DFT results

[HSE06@PBE] gallium dichloride (GaCl2) [Pnna]: calculated smallest direct gap = 4.585 eV
[GW (G0W0 from PBEsol)] Ga3AlO6 [Cm]: calculated smallest direct gap = 4.466 eV [experimental value: Al0.5Ga1.5O3 (alloy, monoclinic beta, C2/m): band gap = 5.15 eV (film, XPS energy loss onset)]
[PW91] ordered In0.5Sc0.5N [P-4m2], on the lattice of GaScN2: calculated smallest direct gap = 2.584 eV
[DFT-LDA] demicheleite-(Cl) (BiSCl) [Pnma], at 1.5 GPa: calculated smallest direct gap = 1.753 eV [experimental value: BiSCl (SbSI type, Pnma) at ambient pressure: band gap = 1.89 eV]
[HSE03] GeSSe, 2D slab, on the lattice of SnSSe: calculated smallest direct gap = 1.157 eV
[GGA-PBEsol] ordered Cs0.5Rb0.5SrI3 [P4/mmm], at 2 GPa: calculated smallest direct gap = 3.759 eV
[GW (G0W0 from PBE)] CaMgAsI [Pmm2], +1.5% biaxial strain in the (001) plane: calculated smallest direct gap = 2.328 eV
[HSE06@PBE] HfSiC2 [P63mc], +3% uniaxial strain along [11-20]: calculated smallest direct gap = 2.048 eV
[HSE06 hybrid DFT] ordered GeZr0.5Hf0.5O3 [Pmm2]: calculated smallest direct gap = 2.973 eV
[GGA-PBEsol] Pb2ZrTiO6 [Pmm2], -4.5% uniaxial strain along [010], other dimensions held: calculated smallest direct gap = 2.257 eV
[GGA-PBE] yttrium nitride (YN) [P63/mmc], started as P63/mmc: calculated smallest direct gap = 0.989 eV [experimental value: YN (Fm-3m): smallest direct gap = 1.45 eV (powder, optical absorption edge)]
[GGA-PBE] CdMgSSe [P3m1], +1.5% uniaxial strain along [1-100], other dimensions held: calculated smallest direct gap = 1.149 eV
[HSE06@PBE] ordered WS1.5Te0.5 [Pmc21], -2.4% uniaxial strain along [100]: calculated smallest direct gap = 1.647 eV
[GGA-PBEsol] ordered In0.4Al0.6P0.4As0.6 [R3m], at 2 GPa: calculated smallest direct gap = 0.953 eV
[rSCAN] ordered Cd0.5Zn0.5S0.5Se0.5 [P3m1], -3% biaxial strain in the (0001) plane: calculated smallest direct gap = 0.706 eV [experimental value: Cd0.5Zn0.5S0.5Se0.5 (wurtzite, P63mc): band gap = 2.43 eV (film, 300 K, optical transmission)]
[HSE06@PBE] Bi3AlO6 [Cm]: calculated smallest direct gap = 2.775 eV
[GGA-PBE] ordered Ga0.5Al0.5As0.5P0.5 [Pmm2], at 4.5 GPa: calculated smallest direct gap = 1.432 eV
[GGA-PBEsol] alpha-quartz GeO2 [P3221]: calculated smallest direct gap = 3.246 eV [experimental value: band gap = 6.6 eV (hexagonal, quartz type)]
[PBEsol0] La2YAlO6 [P-6m2]: calculated smallest direct gap = 5.882 eV
[HSE06@PBE] Al2BN3 [P3m1]: calculated smallest direct gap = 5.917 eV
[GGA-PBEsol] AgAlSeS [I212121]: calculated smallest direct gap = 1.451 eV
[BLYP] magnesium germanium nitride (MgGeN2) [R3m], -0.8% biaxial strain in the (0001) plane: calculated smallest direct gap = 0.437 eV [experimental value: MgGeN2 (Pna21): band gap = 4.28 eV (film, optical transmittance)]
[GGA-PBEsol] selenium (Se) [P3221], at 4.5 GPa (remark: doubtful: the gap is so narrow that the bands may be crossed or inverted): calculated smallest direct gap = 0.040 eV [experimental value: Se (P21/c) at ambient pressure: optical gap = 2.39 eV (10 K, optical transmission)]
[HSE06 hybrid DFT] WMoS2Te2 [P-6m2], at 4 GPa (remark: doubtful: the step to a band edge, which was taken from another method's bands, may not hold here): calculated smallest direct gap = 0.762 eV